Calculated properties

At the PBEsol+DMFT level, Zr2VReGe2 (P-4m2) shows a largest lasting moment of a d shell in the paramagnet of 0.205 μB, a largest instantaneous moment of a d shell of 1.776 μB and a mass enhancement of the quasiparticles of 1.080.
At the MS1 level, trigonal ZrTaGaC (P-3m1, #164) shows a volume of 15 Å³/atom.
At the PBEsol level, orthorhombic Na2MnS2 (Ibam, #72) (using the Na2CoS2 cell parameters) shows a net moment of 1.0 μB/atom.
At the vdW-DF2 level, NbSb6O12 (R-3) (on the lattice of NbBi6O12) shows a density of states within about 0.4 eV of the Fermi level of 0.356 states/eV per atom.
At the r2SCAN level, LuNbO4 (I41/amd) shows a hole mass (harmonic mean over directions) of 1.485 m_e and a median energy of the optical transitions of 8.745 eV.
According to PET-OMat-S (machine-learned potential), HgBe3S3Se (Pmm2) has a bulk modulus of 75 GPa.
According to HSE06, trigonal Ba2SrZr2PbO9 (P-3m1, #164) has an energy of formation of -2.9 eV/atom.
According to r2SCAN, trigonal Na2PtC6N6 (P-31m, #162) (+0.5% biaxial strain parallel to (0001)) has an energy relative to the unstrained cell of -0.023 meV/atom and a mean in-plane stress, positive in tension of 0.106 GPa.
According to LDA, orthorhombic NaHCl2 (Pnnm, #58) has a mean electron mass of 0.41 m_e.
At the r2SCAN+SOC level, rhombohedral AuPd4Sb (R-3m, #166) shows a density of states within about 0.2 eV of the Fermi level of 0.386 states/eV per atom.
At the B1WC level, monoclinic N (P21, #4) shows a calculated band gap of 8.9 eV. Experiment gives N2 (Pa-3) an optical gap of 8.5 eV (film, 6 K, VUV absorption).
According to PBEsol, tetragonal CsRb2MnO4 (I-4, #82) (remark: doubtful) has a hole mass (harmonic mean over directions) of 5.520 m_e.